Benchmark for Cs2H2P2O7 (C2/c)

Volume
- calculated, r2SCAN: 15.94 Å³/atom
- expt.: 15.86 Å³/atom (diffraction)